DFT results

Hf2Mo [#63] | r2SCAN | average volume per atom: 19.7 Å3/atom
RbCdAs [#129] | SevenNet-0 (machine-learned potential) | average volume per atom: 31.4 Å3/atom
LaY3Sb2Se2 [#6] | r2SCAN | average volume per atom: 28.1 Å3/atom
ScMnNiRh [#47] | HSE12s | average volume per atom: 15.3 Å3/atom
Sn6SiC [P3m1], +0.75% biaxial strain in the (0001) plane | GFN1-xTB (tight binding) | average volume per atom: 26.6 Å3/atom
Ti3Ru2Zn [#123] | HSE06 | average volume per atom: 14.6 Å3/atom
Hg4RhNi [I4/mmm] | PET-OMat-S (machine-learned potential) | average volume per atom: 21.4 Å3/atom
GePb2Te3 [#164], at 4 GPa | PET-OMAD-S (machine-learned potential) | average volume per atom: 28.5 Å3/atom
In5GaAs2Sb4 [#5], biaxial ε_∥ = +4.5%, (001) plane | PBEsol | average volume per atom: 32.8 Å3/atom
Ga2ZnGeO6 [R3] | HISS+SOC | average volume per atom: 9.5 Å3/atom
NiAs-type PtSn, biaxial ε_∥ = +1.6%, (11-20) plane | mBEEF | average volume per atom: 20.0 Å3/atom; vs measured: unstrained PtSn (P63/mmc): volume 19.91 Å³/atom (diffraction)
In3AlAs4 [#156] | SCAN0 | average volume per atom: 26.3 Å3/atom